| Crystal | Symmetry | System | Method | Heat of formation [eV per atom] | measured |
|---|---|---|---|---|---|
| Mn3 Sn1 Ti1 V1 | #156 | - | r2SCAN | -0.20 | - |
| Ag3 Br6 Lu1 | #10 | - | r2SCAN+rVV10 | -1.06 | - |
| Ba1 Cu1 Fe1 O3 | #64 | - | r2SCAN+U | -1.89 | - |
| Ba2CuZrN3 | Cmme | - | r2SCAN | -0.95 | - |
| Co1 Fe2 Ru1 Sc2 | #12 | - | r2SCAN | -0.32 | - |
| N2 O7 Pt1 | #82 | - | r2SCAN+rVV10 | -0.26 | - |
| Fe1 Ga2 In2 N1 O7 Zn1 | #8 | - | r2SCAN+U | -1.63 | - |
| Cu2 Hf1 Mn1 S4 | #6 | - | r2SCAN+rVV10 | -1.03 | - |
| Al2 O6 W1 | #14 | no spin | r2SCAN | -2.81 | - |
| Cu2 Pd1 Sb2 | #11 | - | PBEsol | -0.16 | - |
| orthorhombic OsB2 | Pmmn | - | r2SCAN | -0.23 | - |
| Mg1 O9 V3 | #15 | - | r2SCAN | -2.39 | - |
| ordered MnSn₀.₅Ge₀.₅ | #59 | - | r2SCAN | -0.06 | - |
| half-Heusler LiMgBi | #216 | - | r2SCAN+rVV10 | -0.53 | - |
| Ga2 Se1 | #141 | - | r2SCAN+rVV10 | -0.32 | - |
| Se2 Si1 | #122 | - | HSE06 | -0.52 | Se2 Si1 (Ibam): formation enthalpy = -180 kJ/mol, or -0.61 eV/atom (298 K, thermochemical tables) |